Simulation summary

According to PBEsol, a sheet of GaAlO3 has a frequency of the lowest Γ-point optical mode (negative values denote imaginary frequencies) of 60.67 cm-1.

At the PBE level, orthorhombic sodium tellurate(IV) (Pma2, no. 28) shows a calculated Eg of 2.5 eV.

At the rev-vdW-DF2 level, trigonal SbBP₂ (P3m1, no. 156) shows a formation energy from the elements of 0.2 eV atom⁻¹.

At the HSE06@PBE level, hexagonal AlB₅N₆ (P6̄2m, no. 189) (-1.5% uniaxial strain along [1-100]) shows a calculated Eg of 5.2 eV.

At the rSCAN level, cubic strontium hafnium oxide (Pm3̄m, no. 221) (at 6 GPa) (remark: doubtful) shows a reciprocal of the direction-averaged inverse hole effective mass of 1.221 m_0.

At the r²SCAN level, orthorhombic Ba₂ZrTiO₆ (barium zirconium titanium oxide) (Pmm2, no. 25) shows a volume of 14 Å^3/atom.

According to HSE06@PBE, an atomically thin sheet of GaSbSeTe₂ has a calculated Eg of 0.5 eV.

According to PBEsol, a sheet of MoSeTe (remark: doubtful) has a VBM depth below vacuum of 4.3 eV.

At the SevenNet-0 (machine-learned potential) level, monoclinic TaNO (C2/m, no. 12) shows a volume of 14 Å^3/atom. Measurements on TaNO (C2/m) find a volume of 13.51 Å³/atom (diffraction).

According to revPBE, hexagonal AgBeAs (silver beryllium arsenide) (P6₃/mmc, no. 194) has a volume of 18 Å^3/atom.

At the PBE level, ScInAl2N4 (I-4) shows an electron effective mass of 0.30 m_0.

According to PBEsol, orthorhombic Hf₂MoNbO₈ (hafnium molybdenum niobium oxide) (Amm2, no. 38) has a ρ_calc of 8.983 g/cm³, a mean nearest-neighbour distance of 2.094 Å, a unit-cell parameter a of 3.534 Å, a b of 7.071 Å, a c-axis lattice parameter of 9.970 Å and a ⟨d⟩ from the Mo site to its 8 NNs of 2.149 Å.

According to r²SCAN, trigonal Ti₃ZrNb₂N₆ (titanium zirconium niobium nitride) (P3m1, no. 156) (at 8 GPa) has a ΔV/V0 of -2.541 %.

At the LDA level, cubic K₂InCoF₆ (potassium indium cobalt fluoride) (Fm3̄m, no. 225) shows a magnetic moment per atom of 0.2 μB per atom.

According to PBE+D3, AgSbCl4 (P-1) has a density of electronic states g(E) within roughly 0.2 eV on either side of the Fermi level of 0.597 states/eV per atom.

At the PBEsol level, hexagonal Sc-V compound Sc₂V (P6̄m2, no. 187) shows a volume of 19 Å^3/atom.

According to GW (G0W0 from PBE), trigonal BaInAs (barium indium arsenide) (P3m1, no. 156) has a calculated minimum direct band gap of 1.236 eV.

At the PBEsol level, hexagonal LaOs₃Si₂ (lanthanum osmium silicide) (P6/mmm, no. 191) (+2% uniaxial strain along [11-20]) shows a c-axis lattice parameter of 3.723 Å, a ρ_calc of 12.68 g/cm³, a mean nearest-neighbour distance of 2.576 Å, a shortest bond length from La to its first coordination sphere of 3.174 Å, a d_max from La to its first coordination shell of 3.723 Å and an average lateral strain of -0.703 %.

At the PBEsol level, orthorhombic Ti-Pd-Au compound Ti₂PdAu (Pmm2, no. 25) shows a density of electronic states g(E) within roughly 0.2 eV on either side of the Fermi level of 1.129 states/eV per atom and a mean Fermi velocity ⟨vF⟩ of 2.647 10⁵ m/s.

According to PBEsol, BaAlBO3F2 (P-62c) (+1.5% uniaxial strain along [0001]) has a volume of 12 Å^3/atom. Experiment gives unstrained BaAlBO3F2 (P63/m) a volume of 12.12 Å³/atom (diffraction).

According to PBE, In6SbBi5 (Pmm2) (-1% biaxial strain in the (001) plane) has a volume of 31 Å^3/atom.

According to PBE+D3(BJ), trigonal Mo₂S₃Te (P3m1, no. 156) (+3% uniaxial strain along [0001]) has a strain energy of 2.703 meV atom⁻¹ and a longitudinal stress in uniaxial tension (+) or compression (−) of 1.590 GPa.

At the PBEsol level, Y2ScAlN4 (R3m) shows a volume of 12 Å^3/atom.

According to MACE-MPA-0 (machine-learned potential), rhombohedral GaScO₃ (gallium scandium oxide) (R3, no. 146) has an elastic tensor component C44 of 49.96 GPa, a Poisson's ratio (Hill) of 0.282, a polycrystalline longitudinal elastic wave velocity vl of 7.087 km s⁻¹, a speed of sound (shear waves, polycrystal) of 3.905 km s⁻¹ and a Debye temperature from elastic constants of 575.1 K.

According to PBEsol, orthorhombic GaIn₃Sb₂P₂ (Cmm2, no. 35) (at 2 GPa) has a frequency of the lowest Γ-point optical mode (negative values denote imaginary frequencies) of 40.83 cm-1.

At the PBE level, InFeNiO4 (R3m) (remark: doubtful) shows a magnetic moment per atom of 0.9 μB per atom. Measurements on InFeNiO4 (spinel, Fd-3m) find a saturation moment per atom of 0.357 μB.

At the PBE+D3(BJ) level, SiC (Imm2) (-1.5% biaxial strain in the (001) plane) (remark: doubtful: the gap is so narrow that the bands may be crossed or inverted) shows a calculated minimum direct band gap of 0.925 eV. As measured, unstrained SiC (3C, F-43m) has a smallest direct gap of 6.0 eV (298 K).

At the LDA level, K2TaNbO6 (R3m) (-0.75% biaxial strain in the (0001) plane) (remark: doubtful) shows an electron effective mass of 0.47 m_0.

According to PBE0@PBE, monoclinic Al₅GaP₃As₃ (Cm, no. 8) (on the lattice of InAl5P3As3) has a calculated Eg of 2.8 eV.

According to PBE, monoclinic SnGeSi₂O₈ (C2, no. 5) has a volume of 16 Å^3/atom.

According to LDA (VWN), trigonal Sc₂Ge₂Se₅ (P3̄m1, no. 164) has a reciprocal of the direction-averaged inverse hole effective mass of 0.819 m_0.

At the r²SCAN level, orthorhombic TaNbAs₂ (tantalum niobium arsenide) (Imm2, no. 44) (+1.6% biaxial strain in the (100) plane) shows a unit-cell parameter a of 3.394 Å, a b of 3.513 Å, a c-axis lattice parameter of 11.94 Å, a ρ_calc of 9.883 g/cm³, a mean nearest-neighbour distance of 2.634 Å and a shortest bond length from As to its first coordination sphere of 2.631 Å.